Simulation summary

ZnInGaSe₃Te in #1, -1.2% strain applied along the [100] axis | revM06 | calculated smallest direct gap 3.420 eV
La2Pt4InSi3 in P-4m2, -1% biaxial strain in the (001) plane | DFT-PBEsol | elastic strain energy 1.942 meV atom⁻¹ | average in-plane stress (σxx + σyy)/2 (tensile > 0) -1.497 GPa
Sn₂GeSe₆ in #148 | rev-vdW-DF2 | ΔHf -0.26 eV/atom
WZn₁₂ in #204 | r²SCAN+rVV10 | DOS near EF (about ±0.4 eV) 0.266 states/eV per atom
VCo₂Ga in #221 | PET-OMat-S (machine-learned potential) | atomic volume 12.1 Å^3/atom; vs observed: VCo2Ga (Fm-3m): volume 12.08 Å³/atom (diffraction)
CoZn2Se2O9 in P21/m | PBE+U | calculated k-mesh bandgap (can be wider than the actual bandgap, values under 0.1 eV given as 0) 1.56 eV
Ta₁₅Co in #65 | SevenNet-0 (machine-learned potential) | G_VRH 19.80 GPa | E_VRH 57.50 GPa | Hill-averaged Poisson ratio 0.452 | polycrystalline longitudinal elastic wave velocity vl 3.755 km s⁻¹ | shear sound speed (polycrystalline) 1.107 km s⁻¹ | elastic-constant Debye temperature TD 143.8 K
KPH in #1, +1.5% strain applied along the [100] axis | DFT-PBEsol | longest K bond length in the first coordination shell 2.731 Å | average Poisson strain 0.002 %
Rh₃IrAl₄ in #123, external pressure of 2.5 GPa | DFT-PBEsol | DOS near EF (about ±0.2 eV) 0.285 states/eV per atom
FeCo₂Al₃ in #139 | DFT-r2SCAN | atomic volume 11.3 Å^3/atom
HfTa₂Fe₃ in #123 | DFT-PBEsol | DOS near EF (about ±0.2 eV) 0.744 states/eV per atom | electron spin polarization in an energy window around EF 66.88 % | largest single-site spin moment (m_max) 0.970 μB | magnetocrystalline anisotropy per atom (positive favours an easy axis over an easy plane) 0.041 meV atom⁻¹ | uniaxial magnetocrystalline anisotropy constant Ku (positive for easy axis) 0.466 MJ/m³ | μ_orb of the most magnetic element 0.025 μB
HfTiAu₂ in #12, +3.6% strain applied along the [100] axis | PET-OMat-S (machine-learned potential) | atomic volume 18.5 Å^3/atom
Cu3NiAl6 in Amm2 | PET-OMat-S (machine-learned potential) | atomic volume 13.8 Å^3/atom
GeSe in #139 | r²SCAN+rVV10 | atomic volume 21.9 Å^3/atom; vs observed: GeSe (Pnma): volume 22.57 Å³/atom (diffraction)
KCN in #9, external pressure of 0.5 GPa | mTASK | absorption edge at α = 10 μm⁻¹ 8.545 eV | optical reflectivity at a wavelength of 589 nm 2.947 % | n(589 nm) 1.415 | 589 nm extinction coefficient 0.000 | n(193 nm) 1.535 | 193 nm extinction coefficient 0.000; vs observed: KCN (cubic, Fm-3m) at ambient pressure: refractive index 1.41 (at 589 nm)
HfSiO₄ in #216, +2.4% strain applied along the [110] axis | MACE-MPA-0 (machine-learned potential) | elastic strain energy 2.622 meV atom⁻¹ | tension-positive uniaxial stress 1.539 GPa
C₄H₄N₈ in #14 | rVV10 | lattice parameter a 7.427 Å | lattice parameter b 5.251 Å | length of lattice vector c 9.268 Å | crystallographic density Dx 1.679 g/cm3 | average nearest-neighbor distance 1.197 Å | lattice angle β of the conventional cell 116.1 deg; vs observed: a = 7.488, b = 5.266 Å (single crystal, 93 K, single-crystal X-ray diffraction, on the paper's own axes)
KMnBiCl₆ in #149, NSP calculation | BEEF-vdW | calculated bandgap 0.00 eV
TiMnO₃ in #161, external pressure of 10 GPa | DFT-r2SCAN | lattice parameter a 5.109 Å | length of lattice vector c 13.48 Å | crystallographic density Dx 4.930 g/cm3 | average nearest-neighbor distance 1.901 Å | distance from oxygen to the closest atom in its first coordination shell 1.865 Å | longest O bond length in the first coordination shell 2.222 Å; vs observed: TiMnO3 (LiNbO3 structure (TiMnO3 II), R3c) at ambient pressure: a = 5.205, c = 13.7 Å; TiMnO3 (LiNbO3 structure (TiMnO3-II), R3c) at ambient pressure: density 4.68 g/cm³
PF₃ in #40, (100) biaxial strain, ε = -1.5% | r²SCAN+D3(BJ) (remark: doubtful) | directionally averaged hole effective mass (harmonic mean) 5.179 m_0
RhCu₇ in #225 | DFT-PBEsol | Hill-averaged Poisson ratio 0.355 | polycrystalline longitudinal elastic wave velocity vl 5.135 km s⁻¹ | shear sound speed (polycrystalline) 2.434 km s⁻¹ | elastic-constant Debye temperature TD 359.0 K
wurtzite HgTe, in the unit cell of CdTe | DFT-r2SCAN | lowest zone-centre optic mode frequency (negative when imaginary) 16.27 cm^-1
Li2CaMgBr6 in R3 | DD-RSH-CAM | calculated bandgap 6.96 eV
YSi₃ in #139 | DFT-HSE06 | DOS near EF (about ±0.4 eV) 0.306 states/eV per atom | G_VRH 55.40 GPa | E_VRH 139.2 GPa | c11 164.7 GPa | c12 57.38 GPa | c13 57.50 GPa
MgCd3Ga5 in Fmm2 | vdW-DF-cx | DOS near EF (about ±0.2 eV) 0.363 states/eV per atom
cubic CaRuO₃ in #221 | DFT-r2SCAN | magnetic moment per atom 0.41 μB per atom
δ-TiH2 in Fm-3m, -1% uniaxial strain along [110] | DFT (LDA) | DOS near EF (about ±0.2 eV) 0.449 states/eV per atom | mean Fermi speed 2.119 10⁵ m/s | elastic strain energy -1.401 meV atom⁻¹ | tension-positive uniaxial stress 0.411 GPa
Sc₂Ti₂Ni₇Pd₅ in #121 | MACE-MPA-0 (machine-learned potential) | atomic volume 13.8 Å^3/atom
PbMg₂ZnTe₄ in #25 | DFT (LDA) (remark: doubtful) | directionally averaged hole effective mass (harmonic mean) 0.499 m_0
Pt₃Ag₅ in #65 | DFT (LDA) (remark: doubtful) | DOS near EF (about ±0.2 eV) 0.419 states/eV per atom
Mg2KAlTe4 in I-42m | DFT (LDA) (remark: doubtful: it includes the strain energy of another functional's geometry) | ΔHf -0.73 eV/atom
MgLaYO4 in Aem2 | PBE0@PBE | calculated smallest direct gap 6.588 eV